Compound; Space group; System; Theory; Theoretical Eg^dir [eV]; experiment
NaLaTe₂; R3̄m; -; DFT (r2SCAN); 2.523; -
Ga₂AlP₃; P3m1; -; HSE06@PBE; 2.952; -
Mg₃ZnO₄; C2/m; -; hybrid DFT (HSE06); 5.565; -
diamond-cubic Ge; Fd-3m; (111) surface, 16.6 Å film, hydrogen-capped; HSE03; 0.676; -
(010)-oriented HfZrSe₄ surface; P2₁/m; 4.0 Å slab; HSE06@PBE; 2.695; -
PbF₂; P4₁2₁2; -; DFT (PBEsol); 4.250; PbF2 (CaF2 type, Fm-3m): band gap = 5.0 eV (approximate)
(110)-oriented zinc-blende SnC surface; F4̄3m; 10.7 Å layer with hydrogen surface passivation; HSE06@PBE; 2.481; -
Rh2O3(II)-type In₂O₃; -; -; r2SCAN+D3(BJ)-ATM; 1.620; In2O3 (cubic bixbyite, Ia-3): band gap = 2.7 eV (single crystal, photoemission)
HfZr₂SnS₈; Cm; freestanding sheet, 1-layer; DFT (LDA); 1.152; -
(112̄0)-oriented ZnHgSTe surface; P3m1; 6.5 Å slab; HSE06+D3(BJ); 2.291; -
Cs2TeI6; Fm-3m; (111) surface, 20.1 Å film; DFT (PBE); 1.483; -
K₂ClBr; R3̄m; -; DFT (PBE); 4.499; -
antifluorite Na2S; Fm-3m; (111) surface, 15.1 Å film; HSE03; 3.141; -
Sb4Se3Te3; Cm; sheet, 1 layer; HSE06@PBE; 1.210; -
(110)-oriented zinc-blende CuBr surface; -; 15.8 Å slab; DFT (PBEsol); 0.856; bulk CuBr (zinc blende, F-43m): band gap = 3.07 eV (0 K, direct)
zinc-blende ZnS; F-43m; (110) surface, 7.7 Å film; HSE06@PBE; 3.635; bulk ZnS (sphalerite, F-43m): band gap = 3.6 eV (at Γ)